Within DFT (r2SCAN), wurtz-stannite Ag2CdSiS4 (ε_biax = -2.4% in the (010) plane) is found to have a cell parameter a of 7.465 Å, a b-axis lattice constant of 7.252 Å, a unit-cell parameter c of 6.448 Å, a density ρ of 4.609 g/cm3, a mean nearest-neighbour (NN) spacing of 2.276 Å and a d_min(Si–first shell) of 2.122 Å. In experiments on Ag2CdSiS4 (Pmn21), a = 7.957 Å (single crystal, 294 K, single-crystal X-ray diffraction, on the paper's own axes).